## MgO3Zn2 (Cmc2_1), Ni on the Zn site (NiZn) (site 2 of 2), 1 out of 8
DFT-HSE06 results
remark: doubtful
computed maximum gap around the Fermi energy: 2.576 eV
expt.: MgO3Zn2 (alloy, P63mc): band gap = 3.99 eV (film, optical transmission)

## pyrite-type IrO2
DFT-r2SCAN results
remark: doubtful
average DOS within approximately ±0.4 eV of the Fermi level: 0.612 states/eV per atom

## Ba2ZrNbO6 (P4/mmm)
DFT-r2SCAN results
average DOS within approximately ±0.4 eV of the Fermi level: 0.207 states/eV per atom

## C2GaNb (P6_3mc), neutral antisite Ga on the Nb sublattice (GaNb), supercell of 32 atoms
DFT-PBEsol results
mean radial displacement of the defect's first coordination shell (positive outward): 0.030 Å
maximum host-atom displacement: 0.187 Å

## HfTe2 (P-3m1), sheet, 1L
DFT-r2SCAN results
workfunction: 4.76 eV

## BiIr2NbS8 (Pmn21), sheet, 2 layers
r2SCAN+D3(BJ) results
remark: doubtful
conduction band minimum below the vacuum level: 5.66 eV

## gamma AlTi, (110) slab, thickness t = 8.0 Å
DFT (LDA) results
average DOS within approximately ±0.2 eV of the Fermi level: 1.100 states/eV per atom

## Hf2NbO8Ti (C2/m), neutral Hf monovacancy (VHf), supercell of 36 atoms
DFT-r2SCAN results
average DOS within approximately ±0.4 eV of the Fermi level: 0.160 states/eV per atom

## BaO6PbSn2 (Fm-3m)
DFT-PBEsol results
electron effective mass: 0.20 m₀

## Li2Si (R-3m), neutral Si monovacancy (VSi), 24-atom simulation cell, Si-rich chemical potentials
DFT-PBEsol results
energy of formation: 1.14 eV

## hexagonal close-packed Ni, (0001) slab, thickness t = 4.1 Å
DFT (LDA) results
total magnetic moment per atom: 0.64 μB per atom

## CoGePtSi (Pmc2_1), (010) slab, thickness t = 18.1 Å
optB88-vdW results
average DOS within approximately ±0.2 eV of the Fermi level: 0.331 states/eV per atom

## Al2Cu, (001) film, around 13 Å thick, {111} surface in the parent cubic setting, substitutional Rh on the outermost Cu sites
DFT (LDA) results
average DOS within approximately ±0.2 eV of the Fermi level: 0.394 states/eV per atom

## vulcanite CuTe (Pmmn), sheet, 1L
r2SCAN+D3(BJ) results
average nearest-neighbor distance: 2.585 Å
geometric thickness (center to center of the outermost atoms): 3.817 Å
lattice constant a: 3.249 Å
b: 3.943 Å

## Li4Ti3Zr (I4mm)
PET-OMat-S (machine-learned potential) results
transverse elastic wave velocity in the polycrystal: 2.433 km s⁻¹
θD from the mean sound velocity: 299.8 K

## GaN2Sc (Fd-3m), (001) slab, thickness t = 8.7 Å
DFT-PBEsol results
conduction band minimum below the vacuum level: 2.96 eV

## Hf5ZrN6 (C2/m)
PET-OMAD-S (machine-learned potential) results
enthalpy of formation: -1.95 eV per atom

## Sn3S2Se4 (R3)
GLLB-SC results
computed smallest direct gap: 1.848 eV

## PdAuSn2 (P-3m1), (10-10) surface, 11.0 Å film
DFT-PBE results
workfunction: 4.19 eV

## HfNbO4 (Pmmn)
MACE-MPA-0 (machine-learned potential) results
enthalpy of formation: -3.08 eV per atom

## Al5Ni (P2/m), (001) slab, thickness t = 19.4 Å
DFT-r2SCAN results
remark: doubtful: the cells may differ in a second way, such as a distortion that only some of them made, so their differences needn't come from the stated change
workfunction: 4.13 eV

## LiGaS2 (Pna21), (010) surface, 11.8 Å film
optB88-vdW results
remark: doubtful: it includes the strain energy of another functional's geometry
surface formation energy: 0.64 J/m^2

## MgTe2Zn (P3m1), As on the Te site (AsTe) (site 5 of 6), 5.56% As-doped
DFT-PBEsol results
computed maximum gap around the Fermi energy: 1.219 eV
computed energy gap between occupied and unoccupied states: 0.000 eV

## A-type Lu2O3 (P-3m1), (0001) surface, 11.4 Å film
DFT-PBEsol results
computed bandgap: 3.54 eV
expt.: bulk Lu2O3 (Ia-3): band gap = 5.5 eV